Simulation summary

In the lab, NiTiO3 (trigonal, R-3) shows an ordered moment of 2.2 μB (for Ni, 4.2 K).
Task: estimate the r²SCAN+rVV10 result for LiNbO3-type NiTiO3 (remark: not the ground state).
Answer: largest local magnetic moment (spin contribution) 1.649 μ_B

Task: estimate the r²SCAN+rVV10 result for a sheet of MnS2 in R-3m (layer count 1).
Answer: largest local magnetic moment (spin contribution) 3.103 μ_B and orbital moment m_orb of the most strongly magnetic element 0.003 μ_B

Task: estimate the DFT-PBEsol result for BaCuO6I in P312.
Answer: largest local magnetic moment (spin contribution) 0.905 μ_B

Q: What does DFT-PBEsol give for AgCuF6 in P312?
A: The largest local magnetic moment (spin contribution) is 0.626 μ_B.

Task: estimate the DFT-PBEsol result for the (001) surface plane of alpha-Gd2S3 (15.1 Å thick).
Answer: largest local magnetic moment (spin contribution) 6.931 μ_B

Task: estimate the DFT-PBEsol result for a (100) film of Ta4Cr (parent-cubic {210} orientation, thickness of about 7 Å, with replacement of the outermost tantalum by vanadium) (remark: doubtful).
Answer: largest local magnetic moment (spin contribution) 0.637 μ_B

Q: What does DFT-PBEsol give for the (001) surface plane of Mn2CuAs2O8 in P-1 (6.2 Å thick)?
A: The largest local magnetic moment (spin contribution) is 3.891 μ_B.

Q: What does vdW-DF-cx give for βII-Li2MnSiO4?
A: The largest local magnetic moment (spin contribution) is 4.441 μ_B.

Q: What does DFT-PBEsol give for RbMnI3 in P-1?
A: The largest local magnetic moment (spin contribution) is 4.193 μ_B.

Q: What does HLE17 give for Y substituting for Ca in RbCaH3 in Pm-3m (25% Y)?
A: The largest local magnetic moment (spin contribution) is 0.471 μ_B.

Q: What does r²SCAN+rVV10 give for nitrogen replacing sulfur (next to 2 Mn and 1 Ni) in MnNiS4 in Imma (12.5% N substitution) (remark: not the ground state; doubtful: the result may have an error that comes from the set-up or the analysis)?
A: The largest local magnetic moment (spin contribution) is 2.586 μ_B.

Q: What does DFT-HSE06 give for molybdenum replacing yttrium in β-Y2Si2O7 (sublattice concentration 1/6) (remark: doubtful: two programs disagree under PBEsol)?
A: The largest local magnetic moment (spin contribution) is 2.011 μ_B.

Q: What does SOGGA give for CaV2O5 in Pmmn (remark: not the ground state)?
A: The largest local magnetic moment (spin contribution) is 0.967 μ_B.

Task: estimate the GAM result for Ti2Ta3NbMn6 in I4mm (remark: doubtful).
Answer: largest local magnetic moment (spin contribution) 0.646 μ_B

Task: estimate the r²SCAN+rVV10 result for oxygen replacing fluorine (site 3 of 3) in Ge2ZrF8 in C2/m (sublattice concentration 1/32) (remark: doubtful).
Answer: largest local magnetic moment (spin contribution) 0.202 μ_B

As measured, KUO3 (Pm-3m) has an ordered moment of 0.2 μB (for U, low-temperature neutron powder diffraction).
Task: estimate the HLE16 result for KUO3 in Pm-3m.
Answer: largest local magnetic moment (spin contribution) 1.386 μ_B

Task: estimate the DFT-PBEsol result for the (10-11) surface plane of ScVO3 in R-3 (8.5 Å thick).
Answer: largest local magnetic moment (spin contribution) 1.654 μ_B

Task: estimate the r²SCAN+rVV10 result for the neutral bromine vacancy in NbOBrI2 in C2/m (calculated in a cell of 30 atoms) (remark: doubtful: differences from other cells or methods may come from unequal k-meshes, smearings or other settings).
Answer: largest local magnetic moment (spin contribution) 0.382 μ_B

Task: estimate the r²SCAN+D3(BJ)-ATM result for 2H-VSe2 in P63/mmc.
Answer: largest local magnetic moment (spin contribution) 1.107 μ_B and orbital moment m_orb of the most strongly magnetic element -0.009 μ_B

Task: estimate the DFT-PBEsol result for the (10-10) surface of U3O8 in P-62m (11.7 Å film).
Answer: largest local magnetic moment (spin contribution) 0.723 μ_B

Task: estimate the mBEEF result for nickel replacing niobium in rhombohedral KNbO3 in R3m (25% Ni substitution).
Answer: largest local magnetic moment (spin contribution) 0.113 μ_B

Q: What does DFT-r2SCAN give for selenium replacing iodine (site 3 of 3) in Ba4PI5 in P-1 (sublattice concentration 1/15) (remark: doubtful)?
A: The largest local magnetic moment (spin contribution) is 0.705 μ_B.

Measurements on Dy2O2S (P-3m1) find an ordered moment of 8 μB (for Dy, saturation moment, Mössbauer spectroscopy).
Q: What does DFT-HSE06 give for Dy2O2S in P-3m1?
A: The largest local magnetic moment (spin contribution) is 4.929 μ_B.

Task: estimate the DFT-r2SCAN result for the neutral rhodium vacancy in ScRhZn4 in F-43m (calculated in a cell of 24 atoms).
Answer: largest local magnetic moment (spin contribution) 0.091 μ_B

Q: What does HISS give for KNaGdTaO5 in P4/nmm?
A: The largest local magnetic moment (spin contribution) is 6.953 μ_B.

Task: estimate the TASK result for Mg2FeTaO6 in R3 (remark: not the ground state).
Answer: largest local magnetic moment (spin contribution) 4.226 μ_B

Task: estimate the DFT-HSE06 result for lanthanum replacing europium (site 1 of 2) in Eu2GeSe4 in P21 (sublattice concentration 1/8).
Answer: largest local magnetic moment (spin contribution) 6.948 μ_B

Q: What does DFT-HSE06 give for the (110) surface plane of BaVS3 in C2221 (5.7 Å thick)?
A: The largest local magnetic moment (spin contribution) is 1.005 μ_B.

Q: What does DFT-HSE06 give for Co3Ni2O8 in C2/m?
A: The largest local magnetic moment (spin contribution) is 1.550 μ_B.

Task: estimate the MS-B86bl result for a neutral hydrogen interstitial in Cs2LiPO4 in Cmc21 (calculated in a cell of 32 atoms) (remark: doubtful: the cell's symmetry or starting geometry may have kept it from a lower structure).
Answer: largest local magnetic moment (spin contribution) 0.049 μ_B

When CsMnF4 (P4/n) is measured, the ordered moment is 4 μB (for Mn, 2.2 K, neutron powder diffraction).
Task: estimate the r²SCAN+rVV10 result for CsMnF4 in P4/n.
Answer: largest local magnetic moment (spin contribution) 3.430 μ_B

Task: estimate the DFT-r2SCAN result for the (100) surface plane of BaCoAuP in P4/nmm (3.8 Å thick).
Answer: largest local magnetic moment (spin contribution) 0.839 μ_B